Calculated properties

r2SCAN predicts that PtS2 (space group Pnma, orthorhombic) has a volume per atom of 19 Å³ per atom. In experiments on PtS2 (P-3m1), the volume is 18.26 Å³/atom (diffraction).